monoclinic Hf3Nb3CrN7 (space group No. 8), (010) biaxial strain, ε = +1.5% by LDA -> volume 10.7 Å³ per atom
orthorhombic ordered CsSnBr1.5I1.5 (space group No. 47), (001) biaxial strain, ε = -1.5% by PBE -> volume 44.6 Å³ per atom
tetragonal TlSe (space group No. 140) by PET-OMAD-S (machine-learned potential) -> volume 26.1 Å³ per atom
tetragonal MoO2Se (space group No. 123) by revPBE -> volume 18.6 Å³ per atom
tetragonal ordered Mg0.75Zn0.25O (space group No. 123) by PET-OMAD-S (machine-learned potential) -> volume 9.5 Å³ per atom
Ge8S3Se5 (space group C2/m) by r²SCAN -> volume 21.2 Å³ per atom
cubic ordered BaTe0.25Se0.75 (space group No. 221) by MACE-MPA-0 (machine-learned potential) -> volume 39.0 Å³ per atom
tetragonal AuPd3 (space group No. 139) by MACE-MPA-0 (machine-learned potential) -> volume 16.2 Å³ per atom
delta-ZrH2 (space group Fm-3m) by PBEsol -> volume 9.0 Å³ per atom [observed: ZrH2 (I4/mmm): volume = 9.09 Å³/atom (diffraction)]
tetragonal Ca2MnIn8 (space group No. 123) by PBE -> volume 25.4 Å³ per atom
trigonal Mn2Sb2Te5 (space group No. 164), +0.75% uniaxial deformation along [11-20] by PBE+D3(BJ) -> volume 27.6 Å³ per atom
trigonal ordered Sn0.25Si0.75 (space group No. 156) by LDA -> volume 22.6 Å³ per atom
tetragonal Sr2TiTaO6 (space group No. 123), -3% uniaxial deformation along [100] by WC -> volume 12.3 Å³ per atom
tetragonal W2PtAl5 (space group No. 123) by MACE-MPA-0 (machine-learned potential) -> volume 15.1 Å³ per atom
orthorhombic ordered W0.5Mo0.5O3 (space group No. 65), at a pressure of 10 GPa by r²SCAN -> volume 14.3 Å³ per atom
Sn5S2SeTe2 (space group I4mm), at 3 GPa by PET-OMat-S (machine-learned potential) -> volume 27.4 Å³ per atom
rhombohedral Sc4In3N7 (space group No. 166), (0001) biaxial strain, ε = -1% by PET-OMAD-S (machine-learned potential) -> volume 11.6 Å³ per atom
orthorhombic InLiMn2O4 (space group No. 25) by SevenNet-0 (machine-learned potential) -> volume 11.3 Å³ per atom
orthorhombic In4NAs3 (space group No. 65) by GFN1-xTB (tight binding) -> volume 17.8 Å³ per atom
orthorhombic LiMg14Hf (space group No. 38) by r²SCAN -> volume 22.2 Å³ per atom
cubic ErNbMo4 (space group No. 216) by PET-OMat-S (machine-learned potential) -> volume 18.3 Å³ per atom
hexagonal CdS, (0001) biaxial strain, ε = +1.5% by PET-OMat-S (machine-learned potential) -> volume 26.6 Å³ per atom [observed: unstrained CdS (P63mc): volume = 25.12 Å³/atom (diffraction)]
austenitic Ni2MnGa, -1.5% uniaxial deformation along [111] by PBEsol -> volume 11.6 Å³ per atom
8H-SiC, +1% uniaxial deformation along [1-100] by Vashishta (force field) -> volume 10.4 Å³ per atom [observed: unstrained SiC (8-layer polytype, P63mc): volume = 10.34 Å³/atom (diffraction)]